compound	symmetry	functional	remark	result	measured
hexagonal InGaO3	P63/mmc	optB88-vdW	-	formation enthalpy -1.90 eV per atom	-
La2S3	Pnma	HSE06+D3	-	θ_Debye 327 K	Debye temperature 317 K (α)
Ga2Y	#191	r2SCAN+rVV10	-	formation enthalpy -0.79 eV per atom	formation enthalpy -204.3 kJ/mol (powder, high-temperature direct synthesis calorimetry)
half-Heusler CoSbZr	-	revPBE	-	formation enthalpy -0.73 eV per atom	-
monoclinic cerium phosphate	-	optB86b-vdW	-	volume 12.6 A^3/atom	volume 12.48 Å³/atom (diffraction)
NaO4V2	#15	LAK	-	a-axis length 11.656 angstrom; length of lattice vector b 5.842 angstrom; unit-cell parameter c 5.150 angstrom; crystallographic angle β 109.09 deg	-
Pt	Fm-3m	vdW-DF-cx	-	longitudinal sound velocity 4.12 km s⁻¹; speed of sound (shear) 1.69 km s⁻¹; θ_Debye 229 K	longitudinal speed of sound 3.96 km/s (polycrystal, 293 K), transverse speed of sound 1690 m/s, or 1.69 km/s (fcc), Debye temperature 240 K (compiled low-temperature limit)
claudetite (arsenic trioxide)	#14	PBE	-	volume 19.1 A^3/atom	volume 16.34 Å³/atom (298 K, diffraction)
gold monoselenide	#12	revTPSS	-	a-axis length 8.625 angstrom; length of lattice vector b 3.700 angstrom; unit-cell parameter c 6.093 angstrom; crystallographic angle β 106.57 deg	a = 8.355, b = 3.663, c = 6.262 Å (X-ray diffraction, on the paper's own axes)
chromium(II) chloride	#58	PBEsol	-	formation enthalpy -0.92 eV per atom	formation enthalpy -395 kJ/mol (standard enthalpy)
alpha-phosphorus sesquisulfide	-	r2SCAN0	-	a-axis length 10.711 angstrom; length of lattice vector b 9.829 angstrom; unit-cell parameter c 14.408 angstrom	a = 10.456, b = 9.548, c = 13.625 Å (diffraction, on the paper's own axes)
Se4Sn2Sr	#43	PBEsol	it relaxed far from the starting structure	volume 29.0 A^3/atom	volume 28.99 Å³/atom (293 K, diffraction)
In2BP3O12	P63/m	HSE06	-	computed band gap 6.07 eV	-
cobalt(II,III) oxide	#227	vdW-DF3-opt2	in its own antiferromagnetic order	magnetization M 0.00 μ_B/atom	-
HoAu3	Pmmn	rVV10	-	formation enthalpy -0.74 eV per atom	-
thorium(IV) nitride	#166	HSE06, corrected for spin-orbit coupling	-	formation enthalpy -1.70 eV per atom	formation enthalpy -1298 kJ/mol, or -1.9218 eV/atom (298 K)
As2Br3Cd4	#205	vdW-DF3-opt2	-	formation enthalpy -0.48 eV per atom	-
orthorhombic silicon phosphide	#36	r2SCAN+rVV10	-	cohesive energy (Ec) 4.35 eV per atom	-
sphalerite-type copper(I) fluoride	-	PBE	-	magnetization M 0.04 μ_B/atom	-
LaNiO2	#123	r2SCAN+U	-	spin moment of nickel 1.07 μB	-
lawrencite (ferrous chloride)	#166	PBEsol	-	formation enthalpy -0.74 eV per atom	formation enthalpy -342.67 kJ/mol (298 K)
PbCl2-type barium bromide	-	PBE0	-	computed band gap 6.24 eV	-
manganese distannide	#140	optB88-vdW	-	volume 20.2 A^3/atom	volume 20.13 Å³/atom (diffraction)
Ag2BaS4Sn	#23	revPBE	-	a-axis length 6.896 angstrom; length of lattice vector b 7.591 angstrom; unit-cell parameter c 8.397 angstrom	a = 6.885, b = 7.122, c = 8.136 Å (single crystal, single-crystal X-ray diffraction, on the paper's own axes)